| crystal | space group | case | theory | remark | result | experiment |
|---|---|---|---|---|---|---|
| Cs2TlCl5 | I4mm | neutral Cs vacancy, 32-atom cell | PBEsol | - | calculated largest Eg near the Fermi energy 2.181 eV; calculated occupied-unoccupied gap 0.000 eV | - |
| BaSb₂B₂O₇ | R32 | - | HSE06 | - | calculated largest Eg near the Fermi energy 3.582 eV; calculated occupied-unoccupied gap 3.582 eV | - |
| HgB4O7 | Pmn21 | - | HISS | doubtful | calculated largest Eg near the Fermi energy 4.559 eV | - |
| Ta2VO6 | P42/mnm | W substituting for Ta, 1 in 8 | r2SCANh | not the ground state | calculated largest Eg near the Fermi energy 0.747 eV; calculated occupied-unoccupied gap 0.747 eV; net magnetic moment of the simulation cell (spin only) 11 μ_B; maximum spin magnetic moment on a single atom 2.511 μ_B | - |
| ordered InSe₀.₅S₀.₅ | P2/m | - | LDA | - | calculated largest Eg near the Fermi energy 0.790 eV; calculated occupied-unoccupied gap 0.790 eV | - |
| Cd₂Sn₃ZnO₆ | Cm | - | HSE06+D3(BJ) | - | calculated largest Eg near the Fermi energy 0.746 eV; calculated occupied-unoccupied gap 0.453 eV | - |
| AuAg₅Te₈ | I4̄ | neutral interstitial C atom, 28-atom cell | HSE06 | - | calculated largest Eg near the Fermi energy 0.605 eV; calculated occupied-unoccupied gap 0.605 eV | - |
| Hf5S8Se2 | P3m1 | neutral Se-on-S antisite (site 8 of 8), 45-atom cell | DD-r2SCANH | - | calculated largest Eg near the Fermi energy 1.564 eV; calculated occupied-unoccupied gap 1.564 eV | undoped HfS1.6Se0.4 (alloy, P-3m1): band gap = 1.73 eV (300 K, optical absorption edge) |
| Cu₂SnBr₆ | - | neutral Cu antisite on the Sn site in a sheet, 36-atom cell | r2SCAN | - | calculated largest Eg near the Fermi energy 0.496 eV; calculated occupied-unoccupied gap 0.000 eV | - |
| ordered Ge₀.₈Si₀.₂ | Cm | - | AM05 | - | calculated largest Eg near the Fermi energy 0.347 eV; calculated occupied-unoccupied gap 0.347 eV | Ge0.8Si0.2 (alloy, Fd-3m): band gap = 0.86 eV (single crystal) |
| YGaSe₂ | R3̄m | neutral Se antisite on the Ga site, 28-atom cell | LDA | - | calculated largest Eg near the Fermi energy 0.527 eV; calculated occupied-unoccupied gap 0.000 eV | - |
| Y₆MoO₁₂ | R3̄ | substitutional Se on the O site (next to 4 Y), 1 in 36 | BEEF-vdW | - | calculated largest Eg near the Fermi energy 1.477 eV; calculated occupied-unoccupied gap 1.477 eV | - |